Compound  Space group  Case  Functional  Remark  Result  lab value
platinum diselenide (PtSe$_{2}$)  Pa$\bar{3}$  -  r2SCAN+rVV10  doubtful: it includes the strain energy of another functional's geometry  formation energy from the elements -0.23 eV per atom  -
TaNbO$_{5}$  P2/m  -  GGA-PBE  -  formation energy from the elements -2.77 eV per atom  -
Mo$_{2}$Se$_{3}$Te  P3m1  under biaxial strain of +2.4% in the (0001) plane, other dimensions fixed  GLLB-SC  -  reciprocal of the direction-averaged inverse hole effective mass 1.025 m0  -
Tl2ZnTiS4  C2/m  +4.5% shear strain between [100] and [010]  GLLB-SC  -  reciprocal of the direction-averaged inverse hole effective mass 0.617 m0  -
ScAlO3  R3  -1.5% biaxial strain in the (0001) plane  PET-MAD-S 1.6+D3(BJ) (machine-learned potential)  -  strain energy per atom 6.668 meV atom⁻¹; ⟨σ$_{∥}$⟩ (tension positive) -7.293 GPa  -
AgCu$_{2}$Sn  P$\bar{6}$m2  -  GGA-PBEsol  -  V/N 17.4 Å³ per atom  -
Nb$_{7}$Co$_{6}$  R$\bar{3}$m  (0001) biaxial strain, ε = -1.5%  GGA-PBE  -  near-Fermi-level density of states (DOS, window half-width ≈ 0.4 eV) 1.118 states/eV per atom; strain energy per atom 8.225 meV atom⁻¹; ⟨σ$_{∥}$⟩ (tension positive) -5.961 GPa  -
gamma-triphosphorus pentanitride  -  -  PET-OMat-S (machine-learned potential)  -  V/N 9.7 Å³ per atom  volume 9.25 Å³/atom (diffraction)